HSE06@PBE gives Li3Sb in Fm-3m (+0.8% uniaxial strain along [110]) a calculated VBM–CBM gap of 1.16 eV. In the lab, unstrained Li3Sb (β, Fm-3m) shows a band gap of 1.25 eV.
r2SCAN gives Nb2TaWC4 in P4/mmm, no. 123 a heat of formation of -0.47 eV per atom.
PBE gives NiRuAl2 in P4/mmm (remark: without LO-TO splitting) a highest optical phonon frequency at Γ of 373 cm-1.
PET-OMat-S (machine-learned potential) gives SnBeS2 in P-4m2, no. 115 a heat of formation of -0.44 eV per atom.
r2SCAN predicts that AlNb in P-3m1, no. 164 has a calculated VBM–CBM gap of 0.00 eV.
SevenNet-l3i5 (machine-learned potential) predicts that NiAs-type NiSe (remark: without LO-TO splitting) has a highest optical phonon frequency at Γ of 256 cm-1.
PET-MAD-S 1.6+D3(BJ) (machine-learned potential) predicts that Zn2CaP2 in P-3m1, no. 164 (at p = 20 GPa) has an average lattice thermal conductivity at 300 K of 14.31 W m⁻¹ K⁻¹, a lattice thermal conductivity κ_⊥ (normal to c) at 300 K of 15.59 W m⁻¹ K⁻¹, a c-axis component of the lattice thermal conductivity tensor at 300 K of 11.76 W m⁻¹ K⁻¹ and an orientation-averaged phonon thermal conductivity at 300 K for isotopically pure material of 15.04 W m⁻¹ K⁻¹. Experiment gives Zn2CaP2 (P-3m1) at ambient pressure a thermal conductivity of 3.3 W/(m K) (295 K, experimental lattice thermal conductivity).
PET-MAD-S 1.6 (machine-learned potential) predicts that Li2CN2 in I4/mmm, no. 139 (-1.5% biaxial strain parallel to (001)) has a strain energy of 1.122 meV per atom and an average of the two in-plane principal stresses (tension taken as positive) of -1.054 GPa.